DFT results

compound	symmetry	system	method	remark	result	experiment
ZrTiS4	P2_1/m	neutral Zr vacancy, simulation box of 24 atoms	DFT-HSE06	-	computed widest band gap in the vicinity of the Fermi level 1.368 eV; computed energy gap between occupied and unoccupied states 1.368 eV	-
alpha-quartz silica	P3_121	-	PBE0	-	computed widest band gap in the vicinity of the Fermi level 8.424 eV; computed energy gap between occupied and unoccupied states 8.424 eV	band gap = 9.0 eV (quartz, approximate)
Cd2Zn3S4Se	R3m	-	HSE06+D4	-	computed widest band gap in the vicinity of the Fermi level 2.163 eV; computed energy gap between occupied and unoccupied states 2.163 eV	-
Ge5SiN8	I-4	neutral Ge vacancy (site 1 of 2), 28-atom cell	TPSS	-	computed widest band gap in the vicinity of the Fermi level 0.976 eV; computed energy gap between occupied and unoccupied states 0.184 eV	-
Ge2As2Te5	P-3m1	-	optB88-vdW	-	computed widest band gap in the vicinity of the Fermi level 0.330 eV; computed energy gap between occupied and unoccupied states 0.330 eV	-
BaPdF4	I4/mcm	neutral interstitial H, simulation box of 24 atoms	HSE06@PBE	doubtful	computed widest band gap in the vicinity of the Fermi level 2.507 eV	-
wurtzite ZnO	P63mc	N substituting for O, 25% N	DFT (LDA)	-	computed widest band gap in the vicinity of the Fermi level 0.264 eV; computed energy gap between occupied and unoccupied states 0.000 eV	undoped ZnO (P63mc): band gap = 3.3 eV (298 K)
CuBiSCl2	Cmcm	Br substituting for S, 16.7% Br	PBE+D3	-	computed widest band gap in the vicinity of the Fermi level 0.415 eV; computed energy gap between occupied and unoccupied states 0.000 eV	undoped CuBiSCl2 (Cmcm): band gap = 1.44 eV (polycrystal, optical transmission)
Ba2SnTiO6	Fm-3m	-	DFT-PBE	-	computed widest band gap in the vicinity of the Fermi level 2.695 eV; computed energy gap between occupied and unoccupied states 2.695 eV	-
InGaP2	Cm	Hf substituting for In (site 1 of 2), 11.1% Hf	DFT-HSE06	doubtful	computed widest band gap in the vicinity of the Fermi level 1.480 eV; cell spin magnetic moment 1 μB; maximum local spin moment 0.426 μB	undoped Ga0.5In0.5P (alloy, F-43m): band gap = 1.98 eV
In3GaP4	Amm2	Sn substituting for In (site 2 of 2), 1 in 12	DFT-r2SCAN	-	computed widest band gap in the vicinity of the Fermi level 0.993 eV; computed energy gap between occupied and unoccupied states 0.000 eV	In0.75Ga0.25P (P63mc): band gap = 1.6 eV (nanostructure, 10 K, photoluminescence assigned to band-to-band emission)
Ba2Zr2N3F3	P-4m2	neutral F vacancy (4-fold site), 30-atom cell	HSE06@PBE	-	computed widest band gap in the vicinity of the Fermi level 1.410 eV; computed energy gap between occupied and unoccupied states 1.410 eV; cell spin magnetic moment 1 μB; maximum local spin moment 0.124 μB	-